DFT results

PBEsol predicts that the (100) surface of ScPtCu [I4mm] (6.7 Å film) has a D(E) averaged from about 0.2 eV below to about 0.2 eV above E<sub>F</sub> of 0.595 states/eV per atom.

EAM (force field) gives Co<sub>12</sub>Ni<sub>3</sub>Pd [P-6m2, #187] a C44 of 59.22 GPa, a maximum zone-centre phonon frequency ω<sub>max</sub> of the modelled cell of 313.4 cm^-1, a mixing energy relative to Co<sub>3</sub>Ni and Co<sub>3</sub>Pd in the P-6m2 structure of 3.611 meV per atom, a Poisson's ratio (Hill) of 0.343, a longitudinal sound speed in the polycrystalline material of 5.449 km/s and a shear sound speed (polycrystalline) of 2.666 km/s.

HSE06 predicts that MgGaAlSe<sub>3</sub>Te [P1, #1] has a bulk modulus B of 36 GPa.

LDA gives the (110) surface of In5Sn6 [C2/m] (5.4 Å film) an E<sub>vac</sub> − E<sub>F</sub> of 4.48 eV.

HISS gives Ba<sub>2</sub>BiNbO<sub>6</sub>(010) [C2/m, #12] (thickness t = 12.0 Å) a theoretical lowest direct bandgap of 4.130 eV. When Ba2BiNbO6 (double perovskite, R-3) is measured, the smallest direct gap is 3.24 eV (film, UV-vis transmission and reflection).

PET-MAD-S 1.6+D3(BJ) (machine-learned potential) gives a substitutional bismuth impurity at the selenium site in Hf<sub>2</sub>TiS<sub>4</sub>Se<sub>2</sub> [P-3m1, #164] (site fraction 1/8) a substitution energy E<sub>sub</sub> of 2.74 eV.

PBEsol predicts that a neutral Co-on-Ni antisite in CoPt9Ni2 [P4/mmm] (48-atom cell) has a mean outward NN displacement Δr around the defect of -0.004 Å and a largest displacement of a host atom of 0.011 Å.

r2SCAN gives Ga<sub>4</sub>AlN<sub>3</sub>P<sub>2</sub>(100) [C2, #5] (thickness t = 3.8 Å) a theoretical band gap of 0.17 eV.